{"formula": "tetragonal BiZnTi", "sg": "#139", "xc": "PET-MAD-S 1.6 (machine-learned potential)", "stiffness matrix element C44 [GPa]": 46.82, "VRH Poisson's ratio": 0.258, "speed of sound (longitudinal, polycrystalline) [km s⁻¹]": 3.951, "transverse acoustic velocity vT in polycrystalline form [km s⁻¹]": 2.257, "Debye temperature from elastic wave velocities [K]": 272.8}
{"formula": "FeAsO4", "sg": "C2", "case": "on the lattice of FePO4", "xc": "r²SCAN", "maximum site-projected spin moment [μB]": 4.006, "observed": "unstrained FeAsO4 (P21/c): ordered moment 4.01 μB (for Fe, 4.2 K, time-of-flight neutron powder diffraction)"}
{"formula": "orthorhombic SiS₂", "sg": "#72", "case": "biaxially strained by -4.5% in the (010) plane", "xc": "rev-vdW-DF2", "calculated smallest valence-to-conduction band gap at the same k-point [eV]": 2.893}
{"formula": "tetragonal MoVNb₂Ta₈", "sg": "#139", "xc": "r²SCAN", "theoretical density [g cm⁻³]": 14.09, "⟨dNN⟩ [angstrom]": 2.806, "lattice constant a [angstrom]": 4.618, "unit-cell parameter c [angstrom]": 19.68, "average distance from the V site to its 8 nearest neighbors [angstrom]": 2.775}
{"formula": "monoclinic SnZnAg₂STe₃", "sg": "#8", "xc": "mTASK", "calculated bandgap [eV]": 0.4}
{"formula": "MgLaAgGa2", "sg": "I-4m2", "xc": "optB88-vdW", "ΔHf [eV/atom]": -0.5}
{"formula": "MgO", "xc": "r2SCAN+rVV10", "directionally averaged hole effective mass (harmonic mean) [m_e]": 0.886}
{"formula": "alpha-TeVO₄", "xc": "r²SCAN", "maximum site-projected spin moment [μB]": 1.035}
{"formula": "monoclinic SnCdCu₂SeTe₃", "sg": "#8", "case": "uniaxial strain ε = -2% along [100]", "xc": "HSE", "calculated bandgap [eV]": 0.6}
{"formula": "rhombohedral SnCaC₂O₆", "sg": "#148", "case": "+3% biaxial (0001) strain at constant perpendicular cell length", "xc": "GW (G0W0 from HSE06)", "calculated bandgap [eV]": 6.0}
{"formula": "orthorhombic In₂Te₃", "sg": "#44", "xc": "HSE03", "calculated smallest valence-to-conduction band gap at the same k-point [eV]": 0.801, "observed": "In2Te3 (F-43m): smallest direct gap 1.14 eV (298 K)"}
{"formula": "TaCo2Al", "sg": "Fm-3m", "case": "+1% biaxial strain in the (001) plane", "xc": "EAM (force field)", "average volume per atom [Å^3/atom]": 14}
{"formula": "Ga2Si2O7", "sg": "C2/m", "xc": "HSE", "calculated smallest valence-to-conduction band gap at the same k-point [eV]": 5.693}
{"formula": "trigonal FeInMgCl₆", "sg": "#149", "xc": "MACE-MPA-0 (machine-learned potential)", "ΔHf [eV/atom]": -1.2}
{"formula": "trigonal GaAgS₂", "sg": "#156", "case": "uniaxial strain ε = +3% along [112̄0]", "xc": "GGA-PBEsol", "remark": "doubtful: the cells may differ in a second way, such as a distortion that only some of them made, so their differences needn't come from the stated change", "electron band mass [m_e]": 0.32}
{"formula": "Pb2ZrTiO6", "sg": "P4/mmm", "xc": "WC", "remark": "doubtful", "electron band mass [m_e]": 0.75}